We ran HSE06+D3 on triclinic C6H3I2NSe3 (P-1, triclinic) and found that its atomic volume is 19.5 Å3/atom.
We ran r2SCAN on tetragonal HfAgBaKS4 (P-42c, tetragonal) and found that its atomic volume is 27.7 Å3/atom.
We ran EAM (force field) on cubic Al2AgCo (Fm-3m, cubic) and found that its C11 is 25.35 GPa, its C12 is 79.58 GPa and its C44 is 27.17 GPa.
When Nb5Cr (Cmmm) is calculated with PET-OMat-S (machine-learned potential), the enthalpy of formation is 0.07 eV/atom.
When monoclinic Ti2MnSe4 (C2/m, monoclinic) (ferromagnetic alignment) is calculated with LDA (VWN), the highest spin magnetic moment among all atomic sites is 3.413 Bohr magnetons.
When tetragonal Al5AgTi4 (P4/mmm, tetragonal) is calculated with PBEsol+DMFT, the max. long-lived d moment (PM state) is 0.300 Bohr magnetons, the largest equal-time local magnetic moment of any d shell is 1.656 Bohr magnetons and the effective mass enhancement is 1.252.
We ran evGW@r²SCAN on AuS2TaO7 (Cmcm) and found that its calculated bandgap is 4.04 eV.
We ran LDA on C7H8S (P21) (+1.2% biaxial strain in the (010) plane) and found that its m_e* is 1.59 mₑ.
We ran HSE06 on HfPd (P4/nmm) and found that its Debye temperature (elastic) is 275.0 K.
We ran WC on cubic SnCr3 (Pm-3n, cubic) (with the lattice vectors of Cr3Al) and found that its magnetic moment is 0.00 μB per atom.
When trigonal Ge3S2Te4 (P3m1, trigonal) (3 GPa) is calculated with N12-SX, the electronic DOS in a window of about ±0.2 eV centered on the Fermi energy is 0.447 states/eV per atom.
We ran PBEsol+SOC on trigonal Sn2VTiS8 (P-3m1, trigonal) (-3.6% biaxial strain parallel to (0001)) and found that its electronic DOS in a window of about ±0.4 eV centered on the Fermi energy is 0.283 states/eV per atom, its highest spin magnetic moment among all atomic sites is 1.091 Bohr magnetons and its magnitude of the largest atomic orbital magnetic moment is 0.011 Bohr magnetons.
When trigonal Mg8S5Se2Te (P3m1, trigonal) is calculated with r2SCAN, the enthalpy of formation is -1.50 eV/atom.
We ran SevenNet-l3i5 (machine-learned potential) on Pb2HgS2Cl2 (C2/m) and found that its atomic volume is 32.3 Å3/atom.
We ran HSE06 on orthorhombic Ca2SnO4 (calcium orthostannate) (Pbam, orthorhombic) (+3% biaxial strain parallel to (001)) and found that its calculated bandgap is 4.40 eV. Experimentally, unstrained Ca2SnO4 (Pbam) has a band gap of 5.05 eV.
We ran PBEsol on Sc2In3Ga2N7 (I4mm) (at 2 GPa) and found that its electronic DOS in a window of about ±0.4 eV centered on the Fermi energy is 0.082 states/eV per atom.
When monoclinic Zn3SeTe2 (Cc, monoclinic) is calculated with Stillinger-Weber (force field), the atomic volume is 26.4 Å3/atom.
We ran rev-vdW-DF2 on trigonal GeSb4S7 (P-3m1, trigonal) and found that its calculated E_g (direct) is 0.312 eV.
When ST12 silicon is calculated with HSE06, the onset of the high-absorption region (α ≥ 10/μm) is 2.400 eV, the R at 589 nm is 45.77 %, the n(589 nm) is 5.182, the imaginary part of the refractive index at 589 nm is 0.059, the n(193 nm) is 1.108 and the imaginary part of the refractive index at 193 nm is 3.042. Measurements on Si (Fd-3m) find a refractive index of 3.48 (at 1550 nm).
When monoclinic LuYCl2Br4 (C2, monoclinic) is calculated with r²SCAN+D3(BJ), the atomic volume is 32.8 Å3/atom.
We ran PBEsol on trigonal Al2TiSr3O9 (P-3m1, trigonal) (uniaxial [0001] strain of +1%) and found that its atomic volume is 11.3 Å3/atom.
When Mn4CoPtNi4 (P4/m) (+3% biaxial strain in the (001) plane) is calculated with PBEsol (remark: not the ground state), the electronic DOS in a window of about ±0.2 eV centered on the Fermi energy is 1.009 states/eV per atom, the spin polarisation in the vicinity of the Fermi level is 15.22 %, the highest spin magnetic moment among all atomic sites is 3.148 Bohr magnetons, the strain-induced change in total energy is 11.43 meV atom⁻¹ and the direction-averaged in-plane stress σ_ip (positive for tension) is 4.591 GPa.
We ran PBEsol on tetragonal AlInP2 (P-4m2, tetragonal) (uniaxial [001] strain of +1%) and found that its lowest q = 0 optical phonon frequency ν_opt (minus sign if imaginary) is 97.04 cm-1, its direction-averaged optical dielectric constant is 9.563 and its static refractive index n(0) averaged over directions is 3.092. Measurements on AlInP2 (alloy, F-43m) find a refractive index of 2.9251 (film, at 1735.21 nm, spectroscopic ellipsometry at 1.735 µm).
We ran PBEsol on Cd2Mg4S3Se3 (P3m1) and found that its enthalpy of formation is -1.07 eV/atom.